At the r²SCAN level, AlB2-type ScB2 shows a volume of 10.1 Å³ per atom. When it is measured, the volume is 10.08 Å³/atom (diffraction).
According to GGA-PBEsol, trigonal Hg2 Se3 Zn1 (P3m1) has a formation energy of -0.33 eV per atom.